Simulation summary

Task: estimate the MS2 result for MoNi2 (space group Fd-3m).
Answer: cell volume per atom 11.8 Å³/atom

Task: estimate the GGA-PBEsol result for ZnAl2GeN4 (space group Pm).
Answer: cell volume per atom 10.9 Å³/atom

Task: estimate the optB88-vdW result for 3R-NbS2 (space group R3m).
Answer: cell volume per atom 19.9 Å³/atom

Task: estimate the rVV10 result for OsO4 (space group I-42m) (at 6 GPa).
Answer: cell volume per atom 12.9 Å³/atom
As measured, OsO4 (C2) at ambient pressure has a volume of 16.43 Å³/atom (diffraction).

Q: What does r²SCAN give for SnGe4Si7 (space group P3m1)?
A: The cell volume per atom is 22.0 Å³/atom.

Q: What does GGA-PBEsol give for Mn5Hg2S6Se (space group Imm2) (remark: not the ground state)?
A: The cell volume per atom is 22.6 Å³/atom.

Task: estimate the MACE-MPA-0 (machine-learned potential) result for Sc4ZrZn (space group P4/mmm).
Answer: cell volume per atom 22.5 Å³/atom

Q: What does mBEEF give for VIr3 (space group P63/mmc)?
A: The cell volume per atom is 13.3 Å³/atom.
In the lab, VIr3 (Pm-3m) shows a volume of 13.85 Å³/atom (diffraction).

Q: What does r²SCAN give for Sr2YAgSe4 (space group P2/m) (at 8 GPa)?
A: The cell volume per atom is 24.3 Å³/atom.

Q: What does GGA-PBEsol give for ordered GaP0.6Sb0.4 (space group R3m) (+1.6% uniaxial strain along [11-20])?
A: The cell volume per atom is 23.5 Å³/atom.

Task: estimate the r2SCAN+D3(BJ) result for ordered ZrSe0.75S1.25 (space group Cm).
Answer: cell volume per atom 24.2 Å³/atom

Q: What does HSE give for Al4SiGe3P4 (space group Cm)?
A: The cell volume per atom is 21.2 Å³/atom.

Q: What does HSE give for Cd2Zn3Se3Te2 (space group R3m) (-1% biaxial strain in the (11-20) plane)?
A: The cell volume per atom is 27.5 Å³/atom.

Task: estimate the HSE result for Ru3Cu2Al5 (space group P4/mmm).
Answer: cell volume per atom 13.3 Å³/atom

Task: estimate the PET-MAD-S 1.6 (machine-learned potential) result for ordered Mg0.5Zn0.5O (space group Pmmn).
Answer: cell volume per atom 9.5 Å³/atom

Task: estimate the BEEF-vdW result for ZrRhPdAu (space group Pmmm).
Answer: cell volume per atom 16.9 Å³/atom

Task: estimate the rVV10 result for NbMoSSe3 (space group P3m1).
Answer: cell volume per atom 21.4 Å³/atom

Q: What does PBEsol+D3(BJ) give for K2ZnCdSTe2 (space group Cm)?
A: The cell volume per atom is 28.5 Å³/atom.

Task: estimate the GGA-PBEsol result for La2Al2Se3S (space group Pm).
Answer: cell volume per atom 22.7 Å³/atom

Q: What does HISS give for Pb3HfTi2O9 (space group P4mm)?
A: The cell volume per atom is 13.2 Å³/atom.

Task: estimate the SCAN+rVV10 result for Zr2V3Cr (space group R-3m).
Answer: cell volume per atom 15.8 Å³/atom

Task: estimate the optB88-vdW result for SbN (space group C2/m) (remark: doubtful: it relaxed to a cell whose proportions differ from the given one's by over 8%).
Answer: cell volume per atom 29.3 Å³/atom

Q: What does GGA-PBEsol give for La3Y3Al2C2 (space group Fmmm)?
A: The cell volume per atom is 24.9 Å³/atom.

Q: What does HSE give for La2CoSi (space group R3m)?
A: The cell volume per atom is 28.9 Å³/atom.